Computed values

We ran DFT-HSE06 on delafossite CuLaO2 and found that its cell volume per atom is 18.1 Å3/atom. Experiment gives CuLaO2 (R-3m) a volume of 18.10 Å³/atom (diffraction).

We ran DFT-r2SCAN on Ge3Si4Sn5 [P3m1] and found that its cell volume per atom is 26.5 Å3/atom.

When CoMnRhSi [F-43m] is calculated with DFT-PBEsol, the cell volume per atom is 11.9 Å3/atom.

We ran DFT-PBEsol on As4BGa4P [Imm2] (+1% (100) biaxial strain) and found that its cell volume per atom is 20.5 Å3/atom.

We ran DFT-HSE06 on Ag2CdSiS2Se2 [C2] (+0.8% uniaxial strain along [010]) and found that its cell volume per atom is 24.1 Å3/atom.

We ran PET-OMat-S (machine-learned potential) on Nb4Pd3PtSi8 [I-42m] and found that its cell volume per atom is 15.4 Å3/atom.

When InSbSeTe2 [R3m] is calculated with DFT (LDA), the cell volume per atom is 28.0 Å3/atom.

When D019 Co3W (-0.8% (10-10) biaxial strain) is calculated with EAM (force field), the cell volume per atom is 12.4 Å3/atom. In experiments on unstrained Co3W (P63/mmc), the volume is 11.69 Å³/atom (diffraction).

We ran MEAM (force field) on CoFe9Mn2 [P-6m2] (-3% [0001] uniaxial strain) and found that its cell volume per atom is 11.7 Å3/atom.

When Ba2MnS6U [Fm-3m] (+0.5% [110] uniaxial strain) is calculated with DFT-r2SCAN, the cell volume per atom is 25.1 Å3/atom.

When Ag3S4TiTl [P-43m] is calculated with DFT-PBEsol, the cell volume per atom is 24.6 Å3/atom.

When C8H8OSe2 [P-1] (2 GPa) is calculated with HSE06+D3, the cell volume per atom is 9.8 Å3/atom.

When Cr7Ge [Pm-3] is calculated with r2SCAN+rVV10, the cell volume per atom is 11.5 Å3/atom.

We ran DFT-r2SCAN on Mg2Au2Ga [Immm] (+2% biaxial strain in the (010) plane) and found that its cell volume per atom is 19.2 Å3/atom.

We ran DFT-r2SCAN on Fe4GaAl5 [P4/mmm] (no spin) and found that its cell volume per atom is 12.2 Å3/atom.

When zinc-blende AlAs [F-43m] (-3% biaxial strain in the (001) plane) is calculated with AM05, the cell volume per atom is 22.3 Å3/atom. As measured, unstrained AlAs (F-43m) has a volume of 22.67 Å³/atom (diffraction).

When UPtIn [P-62m] (+1.5% biaxial strain in the (10-10) plane) is calculated with DFT-PBEsol, the cell volume per atom is 21.2 Å3/atom.

We ran DFT-r2SCAN on chalcopyrite AlCuTe2 (+3% (001) biaxial strain) and found that its cell volume per atom is 28.1 Å3/atom.

We ran DFT-r2SCAN on Cd3MgPd18Ta2 [I4mm] and found that its cell volume per atom is 15.6 Å3/atom.

When MgS2 [R-3m] is calculated with PET-OMAD-S (machine-learned potential), the cell volume per atom is 20.2 Å3/atom.

When Pb4Pd3 [C2/m] is calculated with DFT-r2SCAN, the cell volume per atom is 23.0 Å3/atom.

We ran DFT-PBEsol on NaSeO4 [P-1] and found that its cell volume per atom is 14.4 Å3/atom.

When AlP3Ta8 [P422] is calculated with SevenNet-l3i5 (machine-learned potential), the cell volume per atom is 16.0 Å3/atom.

When V3IrN [Pm-3m] is calculated with DFT-r2SCAN, the cell volume per atom is 11.8 Å3/atom.